DFT results

Compound & Space group & System & Functional & Result & measured \\
\hline
Mn2O3 (dimanganese trioxide) & Ia-3 & u: 8.7, double counting: following, kelvin: 600 & PBEsol+DMFT at 600 K with U = 8.7 eV, paramagnetic & energy gap from paramagnetic DMFT 1.1 eV; largest PM-state long-lived site magnetic moment along one axis calculated with DMFT 3.9 Bohr magnetons; largest unscreened (instantaneous) local moment along one axis within DMFT 4.01 Bohr magnetons & Mn2O3 (Ia-3): band gap = 1.4 eV (film, optical absorptance) \\
ScMoO2(OH)2 & Fdd2 & - & r²SCAN+U & formation enthalpy -2.26 eV/atom & - \\
Sc3Au4Ga2 & Amm2 & - & DFT-r2SCAN & formation enthalpy -0.79 eV/atom & - \\
DyB2O4Cl & P-1 & - & r²SCAN+rVV10 & B_0 79 GPa & - \\
Cu2SiS3 & Cmc21 & - & r²SCAN+rVV10 & net spin moment 0.00 μ_B/atom & - \\
LaIr2P2 & C2 & - & DFT-PBE & volume 18.9 Å³/atom & - \\
GdPt3Si & P4mm & - & DFT-PBE & formation enthalpy -1.07 eV/atom & - \\
Sr2TaMoO6 & P2_1/c & - & DFT-r2SCAN & formation enthalpy -2.98 eV/atom & - \\